{"compound": "ordered Mg0.75Zn0.25O", "space_group": "C2/m", "system": "(010) plane strained biaxially by -1.6%", "method": "DFT-PBEsol", "atomic volume [A^3/atom]": 9.2}
{"compound": "RbC2N2Br", "space_group": "C2/m", "system": "(001) plane strained biaxially by -1.5%", "method": "WC", "E_strained − E_unstrained [meV per atom]": 0.575, "average of the two in-plane principal stresses (tension taken as positive) [GPa]": -0.136}
{"compound": "La2LuNi2", "space_group": "Cmmm", "method": "DFT (r2SCAN)", "atomic volume [A^3/atom]": 24.2}
{"compound": "K2Li4LaAcAs4", "space_group": "C2/m", "method": "HISS+SOC", "calculated minimum direct band gap [eV]": 1.611}
{"compound": "W2MoAl", "space_group": "P4_2/mmc", "method": "DFT (r2SCAN)", "room-temperature resistivity [μΩ-cm]": 21.0}
{"compound": "ZnRhF6", "space_group": "R-3", "system": "+2.4% biaxial (0001) strain at constant perpendicular cell length", "method": "SevenNet-0 (machine-learned potential)", "E_strained − E_unstrained [meV per atom]": 1.771, "average of the two in-plane principal stresses (tension taken as positive) [GPa]": 0.939}
{"compound": "YPdZn", "space_group": "Cmcm", "method": "DFT (LDA)", "remark": "doubtful: it includes the strain energy of another functional's geometry", "ΔEf [eV/atom]": -0.72}
{"compound": "Y2AuZnSi2", "space_group": "P-6m2", "method": "HSEsol", "atomic volume [A^3/atom]": 19.7}
{"compound": "Ti2AlN", "space_group": "P6_3/mmc", "system": "(0001) plane strained biaxially by -0.5%", "method": "r2SCAN+D3(BJ)", "atomic volume [A^3/atom]": 12.8}
{"compound": "NaO3", "space_group": "P2_1", "method": "DFT-PBEsol", "atomic volume [A^3/atom]": 13.4, "measured": "NaO3 (Imm2): volume = 13.33 Å³/atom (diffraction)"}
{"compound": "CaGeIn4Se8", "space_group": "R3m", "method": "SevenNet-0 (machine-learned potential)", "lowest zone-centre optic mode frequency (negative when imaginary) [cm^-1]": 32.78}
{"compound": "Hf3Sn2S5Se5", "space_group": "P3m1", "method": "r2SCAN+D3(BJ)", "ΔEf [eV/atom]": -1.23}
{"compound": "ordered Ta0.5Nb0.5Pt", "space_group": "C2/m", "system": "(001) plane strained biaxially by +0.8%", "method": "BEEF-vdW", "atomic volume [A^3/atom]": 16.8}
{"compound": "Mg2Hg4Se5S", "space_group": "Cm", "system": "(100) plane strained biaxially by +0.75%", "method": "r2SCAN+D4", "atomic volume [A^3/atom]": 27.6}
{"compound": "Cd4Zn3S5Te2", "space_group": "R3m", "system": "+1% biaxial (0001) strain at constant perpendicular cell length", "method": "Stillinger-Weber (force field)", "lowest zone-centre optic mode frequency (negative when imaginary) [cm^-1]": 28.64}
{"compound": "KRbMg2P2", "space_group": "P4mm", "method": "AM05", "calculated minimum direct band gap [eV]": 1.652}